compound  symmetry  case  functional  cell volume per atom [Å3/atom]  experiment
CeScPaO6  Imm2  no spin  DFT-r2SCAN  12.4  -
LiBi2SbO6  P21/c, no. 14  -  DFT-HSE06  12.8  -
SiTe4  P-4, no. 81  -  DFT-r2SCAN  36.8  -
PbLa2S4  I-42d, no. 122  -  DFT-r2SCAN  24.5  -
NaCo3S4  P-3m1, no. 164  -  DFT-r2SCAN  16.9  -
Tl2CdCoF6  P4/mmm, no. 123  -  r2SCAN+U  15.6  -
LuTaRu2Ge2  P-62m, no. 189  -  DFT-PBE  16.6  -
Ra6Ni2O9  I4/m, no. 87  -  r2SCAN+U  19.3  -
Be9Al2P8  P-4, no. 81  -  DFT-r2SCAN  14.7  -
Ba3SrHg2  P4/mmm, no. 123  -  DFT-r2SCAN  44.2  -
Li10Be2O7  P-1, no. 2  -  DFT-PBE  8.5  -
CaSiB2O6  P1, no. 1  -  DFT-r2SCAN  9.9  -
V2O5  C2/m  -  DFT-r2SCAN  12.8  volume 12.42 Å³/atom (diffraction)
Fr2MnF5  Cmc21, no. 36  -  r2SCAN+U+rVV10  22.1  -
K2NiH6  Fm-3m  -  DFT-r2SCAN  13.8  -
KVTcO5  C2/c, no. 15  -  DFT-r2SCAN  13.7  -
KF3  R-3m  -  DFT-r2SCAN  21.3  -
EuNiO2  P4/mmm  -  DFT-r2SCAN  12.2  -
ZrCo2Si2  I4/mmm, no. 139  -  DFT-PBE  13.5  -
(AsBr2Cl2)(BrCl2)  Cmm2  -  r2SCAN+D4  33.5  -
FeO  R-3m  -  r2SCAN+U  11.9  FeO (Fm-3m): volume 10.12 Å³/atom (298 K, diffraction)
Bi2ZrS4  R-3m  -  r2SCAN+rVV10  24.0  -
MnF3  C2/c, no. 15  -  DFT-HSE06  13.6  volume 12.55 Å³/atom (diffraction)
cubic perovskite CsHgF3  -  -  HSEsol  18.8  volume 19.09 Å³/atom (diffraction)